Simulation summary

According to r²SCAN with independent particles and HSE06's gap, at long wavelengths, Hg3TiMoO2F8 (space group P21) has a long-wavelength birefringence in the independent-particle approximation of 0.419 and an independent-particle refractive index in the long-wavelength limit of 2.00. At the r²SCAN+rVV10 with independent particles and HSE06's gap, at long wavelengths level, orthorhombic Mo3Se2S4 (space group Cmcm) shows a long-wavelength birefringence in the independent-particle approximation of 0.757 and an independent-particle refractive index in the long-wavelength limit of 3.48. When MgMoO4 (C2/m) is measured, the refractive index is 1.82 (powder, at 589 nm, least principal value, grain immersion in white light). According to r²SCAN with independent particles and HSE06's gap, at long wavelengths, wolframite-type MgMoO4 has a long-wavelength birefringence in the independent-particle approximation of 0.158 and an independent-particle refractive index in the long-wavelength limit of 2.23. According to r²SCAN+rVV10 with independent particles and r²SCAN+rVV10's gap, at long wavelengths, trigonal BiSI (space group P3m1) has a long-wavelength birefringence in the independent-particle approximation of 0.244 and an independent-particle refractive index in the long-wavelength limit of 3.10. In the lab, CdGeP2 (I-42d) shows a size of the birefringence of 0.0551 (at 850 nm, optically positive, prism) and a refractive index of 3.15 (chalcopyrite, at 10600 nm). At the r²SCAN with independent particles and r²SCAN's gap, at long wavelengths level, chalcopyrite CdGeP2 (space group I-42d) shows a long-wavelength birefringence in the independent-particle approximation of 0.015 and an independent-particle refractive index in the long-wavelength limit of 3.33. At the r²SCAN+rVV10 with independent particles and HSE06's gap, at long wavelengths level, rhombohedral CsBr2Cl (space group R3m) shows a long-wavelength birefringence in the independent-particle approximation of 0.877 and an independent-particle refractive index in the long-wavelength limit of 1.99. At the r²SCAN+rVV10 with independent particles and HSE06's gap, at long wavelengths level, orthorhombic ScOCl (space group Pmmn) shows a long-wavelength birefringence in the independent-particle approximation of 0.100 and an independent-particle refractive index in the long-wavelength limit of 1.85. Experimentally, Ba0.5Sr0.5TiO3 (alloy, Pm-3m) has a refractive index of 2.37 (film, at 600 nm, 298 K). At the r²SCAN with independent particles and HSE06's gap, at long wavelengths level, cubic BaSrTi2O6 (space group Fm-3m) shows a long-wavelength birefringence in the independent-particle approximation of 0.000 and an independent-particle refractive index in the long-wavelength limit of 2.27. According to r²SCAN with independent particles and HSE06's gap, at long wavelengths, monoclinic AcSeBr (space group P2_1/c) has a long-wavelength birefringence in the independent-particle approximation of 0.090 and an independent-particle refractive index in the long-wavelength limit of 2.12. According to r²SCAN with independent particles and G0W0's gap, at long wavelengths, orthorhombic ordered SnTe0.5Se0.5 (space group Pmn2_1) has a long-wavelength birefringence in the independent-particle approximation of 0.358 and an independent-particle refractive index in the long-wavelength limit of 4.06. In experiments on InP (F-43m), the refractive index is 3.1. According to r²SCAN+rVV10 with independent particles and HSE06's gap, at long wavelengths, WZ InP has a long-wavelength birefringence in the independent-particle approximation of 0.032 and an independent-particle refractive index in the long-wavelength limit of 2.98. At the r²SCAN+rVV10 with independent particles and HSE06's gap, at long wavelengths level, tetragonal BaSnTeS (space group P4mm) shows a long-wavelength birefringence in the independent-particle approximation of 1.813 and an independent-particle refractive index in the long-wavelength limit of 3.92. According to r²SCAN+rVV10 with independent particles and HSE06's gap, at long wavelengths, RbCuSe (space group P63/mmc) has a long-wavelength birefringence in the independent-particle approximation of 0.508 and an independent-particle refractive index in the long-wavelength limit of 2.40. According to r²SCAN+rVV10 with independent particles and HSE06's gap, at long wavelengths, orthorhombic SrSbF5 (space group Pbcm) has a long-wavelength birefringence in the independent-particle approximation of 0.046 and an independent-particle refractive index in the long-wavelength limit of 1.62. According to r²SCAN with independent particles and HSE06's gap, at long wavelengths, double perovskite Sr2MgWO6 (space group I4/m) has a long-wavelength birefringence in the independent-particle approximation of 0.007 and an independent-particle refractive index in the long-wavelength limit of 2.04. At the r²SCAN with independent particles and r²SCAN's gap, at long wavelengths level, tetragonal RbAg2HS2 (space group I4mm) shows a long-wavelength birefringence in the independent-particle approximation of 0.126 and an independent-particle refractive index in the long-wavelength limit of 2.37. Experiment gives GeSe (Pnma) a refractive index of 4.25 (at 589 nm). According to r²SCAN+rVV10 with independent particles and HSE06's gap, at long wavelengths, orthorhombic GeSe (space group Cmc2_1) has a long-wavelength birefringence in the independent-particle approximation of 0.989 and an independent-particle refractive index in the long-wavelength limit of 5.05. At the r²SCAN+rVV10 with independent particles and HSE06's gap, at long wavelengths level, orthorhombic Zn2SbBF4 (space group P2_12_12_1) shows a long-wavelength birefringence in the independent-particle approximation of 0.129 and an independent-particle refractive index in the long-wavelength limit of 2.04. At the r²SCAN+rVV10 with independent particles and HSE06's gap, at long wavelengths level, K2AuSb (space group Cmcm) shows a long-wavelength birefringence in the independent-particle approximation of 0.649 and an independent-particle refractive index in the long-wavelength limit of 2.76. At the r²SCAN with independent particles and HSE06's gap, at long wavelengths level, orthorhombic K2CdO2 (space group Pbcn) shows a long-wavelength birefringence in the independent-particle approximation of 0.121 and an independent-particle refractive index in the long-wavelength limit of 1.81. At the r²SCAN with independent particles and HSE06's gap, at long wavelengths level, hexagonal Ba3Nb6Si4O26 (space group P-62m) shows a long-wavelength birefringence in the independent-particle approximation of 0.118 and an independent-particle refractive index in the long-wavelength limit of 2.00. At the r²SCAN+rVV10 with independent particles and HSE06's gap, at long wavelengths level, trigonal BaAlGeH (space group P3m1) shows a long-wavelength birefringence in the independent-particle approximation of 0.351 and an independent-particle refractive index in the long-wavelength limit of 3.46. At the r²SCAN with independent particles and HSE06's gap, at long wavelengths level, orthorhombic AgMoO2(AsO4) (space group P2_12_12_1) shows a long-wavelength birefringence in the independent-particle approximation of 0.193 and an independent-particle refractive index in the long-wavelength limit of 2.08. According to r²SCAN with independent particles and HSE06's gap, at long wavelengths, tetragonal SnF3 (space group I4/mmm) has a long-wavelength birefringence in the independent-particle approximation of 0.175 and an independent-particle refractive index in the long-wavelength limit of 1.68.